Computed values

| Compound | Space group | Case | Method | Remark | Result | experiment |
|---|---|---|---|---|---|---|
| CdPb2SeTe2 | Imm2 | (010) slab, thickness t = 12.4 Å | PET-MAD-S 1.6 (machine-learned potential) | - | surface formation energy 0.14 J/m^2 | - |
| ordered In0.5Al0.5As0.25Sb0.75 | P1 | (010) slab, thickness t = 8.8 Å | PET-OMAD-S+D3(BJ) (machine-learned potential) | - | surface formation energy 0.74 J/m^2 | - |
| NbRh3 | Pm-3m | Pt substituting for Rh, 3.7% Pt | LDA (VWN) | - | DOS within ~0.4 eV of EF 0.614 states/eV per atom | - |
| AlZn3Ag4Ca2 | P-4m2 | neutral zinc monovacancy (5-fold site), 30-atom supercell, elemental reference states | GGA-PBEsol | doubtful: it relaxed to a cell whose proportions differ from the given one's by over 8% | E_form 0.84 eV | - |
| SnAl3Nb12 | Pmmm | neutral niobium monovacancy (site 3 of 5), 32-atom supercell, elemental reference states | r²SCAN | - | E_form 2.49 eV | - |
| face-centered cubic zirconium | - | neutral vacancy, simulation box of 27 atoms | DFT-LDA | - | DOS within ~0.4 eV of EF 1.468 states/eV per atom | - |
| GaMgAs | C2 | (001) slab, thickness t = 7.5 Å | GGA-PBEsol | - | DOS within ~0.2 eV of EF 0.063 states/eV per atom | - |
| shcherbinaite (vanadium pentoxide) | - | (100) slab, thickness t = 8.8 Å | HISS | - | calculated min. direct gap 3.859 eV | bulk V2O5 (Pmmn): smallest direct gap = 2.3 eV (powder, diffuse reflectance) |
| SnZrS4 | P1 | - | HSE06+D3(BJ) | - | calculated largest Eg near the Fermi energy 0.833 eV; calculated E_gap (HOMO-LUMO) 0.833 eV | - |
| Al7As6Sb | R3m | neutral interstitial hydrogen, 42-atom supercell, elemental reference states | AM05 | doubtful: it includes the strain energy of another functional's geometry | E_form 1.20 eV | - |
| alpha-lead dioxide | - | - | GGA-PBEsol | - | lattice constant a 5.066 angstrom; b-axis length 5.932 angstrom; lattice parameter c 5.478 angstrom | a = 4.947, b = 5.951, c = 5.497 Å (diffraction, on the paper's own axes) |
| BaMgSiS4 | P21/m | Sb substituting for Mg, 1 in 4 | DD-r2SCANH | doubtful | calculated largest Eg near the Fermi energy 2.190 eV | - |
| YNbO4 | P2/c | (010) surface, 10.8 Å film | HSEsol | - | calculated min. direct gap 4.950 eV | bulk YNbO4 (C2/c): band gap = 4.1 eV |
| ScYSb2 | R-3m | lutetium substituting for yttrium, 1 out of 7 | HSE | - | DOS within ~0.4 eV of EF 0.115 states/eV per atom | - |
| Y6Bi3TeSe2 | C2/m | - | GGA-PBEsol | - | B0 68 GPa | - |
| ordered HfS0.5Se1.25Te0.25 | P3m1 | neutral sulfur monovacancy (site 1 of 2), simulation box of 48 atoms | rVV10 | - | DOS within ~0.4 eV of EF 0.279 states/eV per atom | - |